Calculated properties

[PBE0@PBE] Bi₄SSe₅, sheet (remark: doubtful): ionization potential = 6.60 eV
[r2SCAN] Ge₄ScBi₃Te₁₀ (Pm, No. 6), (001)-plane biaxial strain: +0.75% (remark: doubtful): strain-induced change in total energy = 0.975 meV per atom
[r2SCAN] wurtzite InSb, (0001)-plane biaxial strain: +2%: minimum optical phonon frequency ω_min at the Γ point (imaginary modes negative) = 31.90 cm^-1
[WC] cubic ReO₃ (Pm3̄m, No. 221): mean carrier speed at the Fermi energy = 8.763 10⁵ m/s
[PBEsol] alpha-Cs3Sb2Cl9 (P321): εs = 11.7
[PET-OMat-S (machine-learned potential)] IrO2 (P42/mnm), -2.25% biaxial strain in the (001) plane: strain-induced change in total energy = 15.15 meV per atom, average in-plane stress (tensile positive) = -10.37 GPa
[LDA] Sr₂CP₂Cl₂ (C2/m, No. 12), (001)-plane biaxial strain: -3%: cell volume per atom = 24.6 Å^3/atom
[HSE06] beta-Sn₃N₄ (P6₃/m, No. 176): computed energy gap = 1.38 eV [expt.: Sn3N4 (γ, spinel, Fd-3m): band gap = 1.55 eV]
[MACE-MPA-0 (machine-learned potential)] MnFeCo (I4mm), -1% uniaxial strain along [110]: cell volume per atom = 11.1 Å^3/atom
[PBEsol] AuInO₂ (R3̄m, No. 166), using the AgInO₂ cell parameters: minimum optical phonon frequency ω_min at the Γ point (imaginary modes negative) = 94.80 cm^-1
[LDA] Ga2SiTe (P3m1): cell volume per atom = 25.1 Å^3/atom
[PBE] In3Ga3P5As (P3m1) (remark: without LO-TO splitting): highest optical phonon frequency at Γ = 355 cm^-1
[rSCAN] ZrGe₂Si₃N₈ (C2, No. 5): CBM effective mass = 0.46 m_e
[revPBE] Mg₃CdZn₂Se₆ (P3m1, No. 156), applied [11̄00]–[0001] shear of +3.38%: CBM effective mass = 0.14 m_e
[LDA] rutile GeO₂: minimum optical phonon frequency ω_min at the Γ point (imaginary modes negative) = 143.9 cm^-1
[PBE] PbCdSe₂ (P3m1, No. 156): harmonic average of the effective mass of holes over crystal directions = 0.657 m_e
[r2SCAN] CsMgF3 (Pm-3m), +3% uniaxial strain along [111]: CBM effective mass = 0.44 m_e
[PET-OMAD-S (machine-learned potential)] HfSi₇C₈ (P3m1, No. 156): formation energy = -0.18 eV/atom
[PBE] TiPtAl₂ (Pmn2₁, No. 31): D(E) averaged from about 0.2 eV below to about 0.2 eV above EF = 0.670 states/eV per atom
[HSE06] GeBi4Te7 (P-3m1), -1.5% uniaxial strain along [0001], other dimensions held: computed minimum direct band gap = 0.645 eV [expt.: unstrained GeBi4Te7 (P-3m1): band gap = 0.21 eV (powder, temperature dependence of resistivity in the intrinsic region)]
[PBEsol] RuPd2NiSi4 (Pm), +2.4% uniaxial strain along [100]: cell volume per atom = 13.6 Å^3/atom
[PBE] Cs₃La₃Si₂Br₄ (Cc, No. 9): harmonic average of the effective mass of holes over crystal directions = 1.986 m_e, G_VRH = 6.70 GPa, Young's modulus (Voigt–Reuss–Hill average) = 17.79 GPa
[PBE+D3(BJ)] Se (P3₁21, No. 152) (remark: without LO-TO splitting): highest optical phonon frequency at Γ = 203 cm^-1 [expt.: highest zone-centre phonon = 236 cm⁻¹ (chain-structured selenium, powder, Raman spectroscopy)]
[PBEsol] monoclinic RbTaO3 (C2/m), +3.6% uniaxial strain along [010] (remark: doubtful): harmonic average of the effective mass of holes over crystal directions = 5.234 m_e
[PET-MAD-S 1.6 (machine-learned potential)] MgCu₂ (I4/mmm, No. 139): cell volume per atom = 13.9 Å^3/atom [expt.: MgCu2 (Fd-3m): volume = 14.42 Å³/atom (diffraction)]
[r2SCAN] Cd5ZnS3Se3 (P3m1): minimum optical phonon frequency ω_min at the Γ point (imaginary modes negative) = 23.19 cm^-1
[MACE-MPA-0 (machine-learned potential)] TaNbC₂ (P6̄m2, No. 187) (remark: without LO-TO splitting): highest optical phonon frequency at Γ = 479 cm^-1
[PBEsol] Mg₂GeSiO₆ (R3, No. 146): εs = 10.1
[MACE-MPA-0 (machine-learned potential)] Zn3InAlO6 (R3m): cell volume per atom = 12.0 Å^3/atom
[r2SCAN] Hf₂SSe₃, sheet: harmonic average of the effective mass of holes over crystal directions = 0.216 m_e
[PBEsol] La₄MnFe₃Si₄ (P4̄m2, No. 115), (110)-plane biaxial strain: +4.5%: net magnetic moment μ = 0.13 μB per atom
[PET-OMat-S (machine-learned potential)] Al₃AsSb₂ (P3m1, No. 156): c44 = 25.67 GPa, νH = 0.259, calculated Vickers hardness (empirical relation) = 4.573 GPa, longitudinal sound speed in the polycrystalline material = 4.853 km/s, speed of sound (shear waves, polycrystal) = 2.766 km/s, Debye temperature (elastic) = 301.7 K